Q: What does MACE-MPA-0 (machine-learned potential) give for orthorhombic Al2CoHf (Cmcm, No. 63)?
A: The volume is 15 Å³ per atom.

Task: estimate the HSE06+D3(BJ) result for monoclinic InSeS (Cm, No. 8).
Answer: volume 23 Å³ per atom

Task: estimate the PET-OMAD-S (machine-learned potential) result for Li2HPS4 (P1).
Answer: volume 18 Å³ per atom

Task: estimate the SevenNet-0 (machine-learned potential) result for Li3Hg2In3Se6S2 (P1).
Answer: volume 27 Å³ per atom

Task: estimate the PBEsol result for tetragonal InNi2Np2 (P4/mbm, No. 127) (remark: not the ground state).
Answer: volume 18 Å³ per atom

Q: What does r2SCAN+D3(BJ)-ATM give for trigonal Zn2SrF6 (P-31m, No. 162)?
A: The volume is 14 Å³ per atom.

Q: What does r2SCAN give for triclinic Ga4Ag4TeSSe6 (P1, No. 1)?
A: The volume is 26 Å³ per atom.

Q: What does PET-OMat-S (machine-learned potential) give for Zr3PAs (Cmcm)?
A: The volume is 20 Å³ per atom.

Task: estimate the SevenNet-0 (machine-learned potential) result for orthorhombic MoW4Nb (Cmm2, No. 35).
Answer: volume 17 Å³ per atom

Task: estimate the PBEsol result for TiNbMoAl2 (P-1).
Answer: volume 16 Å³ per atom

Task: estimate the SevenNet-0 (machine-learned potential) result for tetragonal ZrRb2BrCl5 (I4mm, No. 107).
Answer: volume 33 Å³ per atom

Q: What does r2SCAN give for tetragonal MoNb5Ti2 (I4/mmm, No. 139)?
A: The volume is 17 Å³ per atom.

Task: estimate the PET-OMAD-S (machine-learned potential) result for rhombohedral Sc3Y5P8 (R-3m, No. 166).
Answer: volume 21 Å³ per atom

Task: estimate the HSE06 result for In4Ga2Sb5P (C2).
Answer: volume 25 Å³ per atom

Task: estimate the MACE-MPA-0 (machine-learned potential) result for NbIr8 (I4/mmm).
Answer: volume 15 Å³ per atom

Q: What does PBEsol give for monoclinic Cu4Ru2La3 (C2/m, No. 12)?
A: The volume is 20 Å³ per atom.

Q: What does r2SCAN give for tetragonal Ga2Co5Mn (I4/mmm, No. 139)?
A: The volume is 12 Å³ per atom.

Task: estimate the SevenNet-l3i5 (machine-learned potential) result for orthorhombic Pt3Fe2 (Fdd2, No. 43).
Answer: volume 14 Å³ per atom

Task: estimate the PBEsol result for TiRhGe (P63/mmc).
Answer: volume 14 Å³ per atom

Q: What does PBEsol give for monoclinic Al15AgNi2Co3 (Cm, No. 8)?
A: The volume is 14 Å³ per atom.

Q: What does r2SCAN give for monoclinic NaPSe3 (C2/m, No. 12)?
A: The volume is 27 Å³ per atom.

Task: estimate the r2SCAN result for monoclinic In2Au3Pt (C2/m, No. 12).
Answer: volume 19 Å³ per atom

Task: estimate the r2SCAN result for tetragonal Mn2GeSe4 (I-42m, No. 121) (remark: not the ground state).
Answer: volume 27 Å³ per atom
Measurements on Mn2GeSe4 (Pnma) find a volume of 23.35 Å³/atom (diffraction).

Task: estimate the MS0 result for HgTlInPbBr4 (Cm).
Answer: volume 35 Å³ per atom

Task: estimate the r2SCAN result for trigonal SnIn6Ba2 (P-3m1, No. 164).
Answer: volume 30 Å³ per atom

Q: What does HSE06 give for monoclinic Ca5N2S2 (C2/m, No. 12)?
A: The volume is 21 Å³ per atom.

Q: What does r2SCAN give for Pt2AgGe (C2/m)?
A: The volume is 16 Å³ per atom.

Q: What does PBEsol give for monoclinic Sc4SbS4 (C2/m, No. 12)?
A: The volume is 21 Å³ per atom.

Q: What does r2SCAN give for tetragonal WTi4Ge3 (I4/mcm, No. 140)?
A: The volume is 16 Å³ per atom.

Q: What does rVV10 give for rhombohedral ZnYPS (R-3m, No. 166)?
A: The volume is 22 Å³ per atom.

Q: What does r2SCAN give for orthorhombic InAl3Zr8 (Imm2, No. 44)?
A: The volume is 21 Å³ per atom.

Task: estimate the PET-OMat-S (machine-learned potential) result for orthorhombic CoHfSi3 (Cmmm, No. 65).
Answer: volume 15 Å³ per atom